Calculated properties

Q: What does r²SCAN+rVV10 give for C8H24F6N2Tc [R-3, #148]?
A: The volume is 8.5 Å³/atom.
Experiment gives it a volume of 9.01 Å³/atom (200 K, diffraction).

Q: What does r²SCAN+U give for ZnNpF6·3H2O [C2/c, #15]?
A: The volume is 9.7 Å³/atom.

Q: What does r²SCAN+rVV10 give for Br6 Cd2 In1 Rb1 [C2/c, #15]?
A: The volume is 33.7 Å³/atom.

Task: estimate the r²SCAN+rVV10 result for C6H6BrNO2 [P2_1/c, #14].
Answer: volume 10.6 Å³/atom
Measurements on it find a volume of 11.33 Å³/atom (293 K, diffraction).

Task: estimate the r²SCAN+rVV10 result for Ca1 Cl8 In3 Na3 [R-3m, #166].
Answer: volume 27.6 Å³/atom

Task: estimate the r²SCAN+U result for Li4 Mn1 O6 Ta1 [C2, #5].
Answer: volume 9.2 Å³/atom

Q: What does r2SCAN give for KHf2(PO4)3 [R-3c]?
A: The volume is 14.6 Å³/atom.

Task: estimate the r2SCAN result for C5 Fe3 La4 [C2/m, #12].
Answer: volume 17.5 Å³/atom

Task: estimate the r²SCAN+U result for elpasolite Cs2KCeF6.
Answer: volume 22.5 Å³/atom

Task: estimate the r2SCAN result for Ir1 Sb1 Y1 [P-62m, #189].
Answer: volume 21.1 Å³/atom

Task: estimate the r2SCAN result for Bi1 Ti1 Zr1 [I4/mmm, #139].
Answer: volume 22.0 Å³/atom

Q: What does r2SCAN give for Li2 Nb1 S4 Tl1 [I-42m, #121]?
A: The volume is 23.9 Å³/atom.

Task: estimate the r²SCAN+rVV10 result for Ca2PdAl [R3m].
Answer: volume 29.3 Å³/atom

Q: What does r2SCAN give for Ag1 Ca1 Ge2 Mg1 [I-4m2, #119]?
A: The volume is 20.9 Å³/atom.

Q: What does r²SCAN+rVV10 give for Ba1 O2 Rb2 [P2_1/c, #14]?
A: The volume is 25.1 Å³/atom.

Q: What does r²SCAN+U give for Na3 Ni2 O6 Ru1 [C2/m, #12]?
A: The volume is 10.5 Å³/atom.